Calculated properties

## vanadium disilicide (VSi$_{2}$) [#151], As atom occupying a Si lattice site, 1 in 18
r2SCAN meta-GGA results
DOS within ~0.4 eV of E$_{F}$: 0.441 states/eV per atom

## TaSi$_{3}$C$_{3}$Sn [#25], neutral interstitial Sn, 32-atom cell, from the pure elements
DFT (PBE) results
defect formation enthalpy ΔH$_{f}$: -0.16 eV

## Ge₃SSeTe(010) surface [Cm], thickness t = 10.0 Å
HSEsol results
theoretical band gap E$_{g}$: 1.10 eV

## Ga$_{2}$AlN$_{3}$ [#156], C atom occupying a N lattice site (next to 3 Al and 1 Ga), 1 in 12
r2SCAN meta-GGA results
cell spin magnetic moment: 0.956 Bohr magnetons
maximum site-projected spin moment: 0.178 Bohr magnetons

## LaCu$_{3}$Ni$_{2}$ [#65]
optB86b-vdW results
ΔE$_{f}$: -0.25 eV per atom
experimental value: LaCu3Ni2 (P6/mmm): formation enthalpy -107.5 kJ/mol (298 K)

## B2 potassium chloride (110) surface, 10.9 Å film
DFT (PBEsol) results
theoretical min. direct gap: 4.197 eV
experimental value: bulk KCl (rocksalt, Fm-3m): band gap 8.4 eV

## rock-salt VO [Fm-3m]
DFT (PBEsol) results
DOS within ~0.4 eV of E$_{F}$: 1.169 states/eV per atom

## In$_{2}$AlP$_{2}$Sb (100) surface [#107], 5.6 Å film
DFT (PBE) results
mean nearest-neighbor separation: 2.554 Å
vertical distance between the film's topmost and bottommost nuclei: 5.288 Å
minimum interatomic distance: 2.241 Å

## MgSnSSe (11$\bar{2}$0) surface [#160], 5.9 Å film
DFT-LDA results
IP: 5.10 eV

## gupeiite (triiron silicide), (110) surface, 3.9 Å film
DFT (PBEsol) results
workfunction: 4.86 eV

## Rb$_{2}$Pd$_{3}$Se$_{4}$ (010) surface [#70], 5.5 Å film
PET-OMAD-S+D3(BJ) (machine-learned potential) results
γ$_{surf}$: 0.99 J/m2

## cadmium iodide (CdI$_{2}$) [#166]
PBE+D3 results
theoretical min. direct gap: 2.390 eV
experimental value: CdI2 (P63mc): smallest direct gap 3.8 eV (at an unstated temperature, by optical reflectivity, on a single crystal)

## HFeSe2 [Pnnm], under +0.8% of biaxial strain in the (001) plane (on the ordered crystal's own axes)
DFT (PBEsol) results
lattice parameter along the a axis: 5.243 Å
b lattice parameter: 5.842 Å
unit cell dimension c: 3.595 Å

## purple plague (AuAl$_{2}$) [#225], neutral interstitial Al, 24-atom cell
r2SCAN meta-GGA results
greatest distance moved by any host atom: 0.110 Å

## SrAg4Sb2 [R-3m], (10-10) surface, 6.8 Å film
r2SCAN meta-GGA results
workfunction: 4.26 eV

## Sc$_{2}$TiSiO$_{7}$ (010) surface [#8], 13.1 Å film
DFT (PBE) results
mean nearest-neighbor separation: 1.786 Å
vertical distance between the film's topmost and bottommost nuclei: 12.11 Å
minimum interatomic distance: 1.632 Å

## tiemannite (mercury selenide), As atom occupying a Se lattice site, 1 in 16
r2SCAN meta-GGA results
lattice parameter along the a axis: 6.174 Å
average distance from the dopant site to its 4 nearest neighbors: 2.552 Å
change in cell volume per atom: -0.472 %

## ScPb$_{2}$NbO$_{6}$ [#38], neutral Pb-site vacancy, 30-atom cell
HSE06 hybrid DFT results
theoretical largest spacing between adjacent energy levels near the Fermi level: 2.007 eV
theoretical HOMO-LUMO gap: 1.447 eV
experimental value: undoped ScPb2NbO6 (alloy, Pm-3m): band gap 3.2 eV (optical absorption edge)

## R8 Si [R-3], (11-20) surface, 7.1 Å film, hydrogen-capped
AM05 results
IP: 4.75 eV

## wurtzite indium antimonide (10$\bar{1}$0) surface, 7.9 Å film
DFT-LDA results
γ$_{surf}$: 0.44 J/m2

## CrCoCu (010) surface [#44], 8.7 Å film
DFT (PBEsol) results
remark: doubtful
DOS within ~0.2 eV of E$_{F}$: 1.466 states/eV per atom

## AlB2-type VB2 [P6/mmm], O substituting for B, 1 in 16
DFT (PBEsol) results
ΔE$_{sub}$: 2.16 eV

## magnesium metasilicate (MgSiO$_{3}$) [#12]
DFT (PBEsol) results
static relative permittivity: 7.5
experimental value: MgSiO3 (phase not stated): static permittivity 6 (ceramic, at 1 MHz)

## WMoS4 [P-3m1]
HSE06 hybrid DFT results
theoretical largest spacing between adjacent energy levels near the Fermi level: 1.345 eV
theoretical HOMO-LUMO gap: 1.345 eV
experimental value: WMoS4 (alloy, P63/mmc): band gap 1.4 eV (photoluminescence at ambient conditions)

## NbSi2C3 [P3m1], (11-20) surface, 7.9 Å film
DFT-LDA results
remark: doubtful: it includes the strain energy of another functional's geometry
γ$_{surf}$: 2.44 J/m2

## AuNiSb$_{2}$ [#164]
DFT (PBE) results
remark: without LO-TO splitting
highest phonon wavenumber at q = 0 (without LO–TO splitting): 186 1/cm

## Ta$_{12}$GaGe$_{3}$ [#202]
DFT-LDA results
remark: doubtful
DOS within ~0.4 eV of E$_{F}$: 1.006 states/eV per atom

## NbPS (001) surface [#71], 6.0 Å film
DFT (PBE) results
DOS within ~0.2 eV of E$_{F}$: 0.482 states/eV per atom

## BiSbN2F2 [C2/c]
PBE+D3(BJ) results
ΔE$_{f}$: -0.72 eV per atom

## NiCu [#12]
DFT (PBE) results
lattice parameter along the a axis: 8.345 Å
b lattice parameter: 2.520 Å
unit cell dimension c: 4.388 Å
ρ: 8.932 g/cc
mean nearest-neighbor separation: 2.480 Å
β angle of the conventional unit cell: 99.96 degrees

## CoNi$_{2}$Cu (110) surface [#25], 8.0 Å film
DFT (PBEsol) results
workfunction: 5.14 eV

## calcium orthostannate (Ca$_{2}$SnO$_{4}$) [#55], (010) surface, 9.7 Å film
PBE+rVV10L results
remark: doubtful: it includes the strain energy of another functional's geometry
γ$_{surf}$: 1.42 J/m2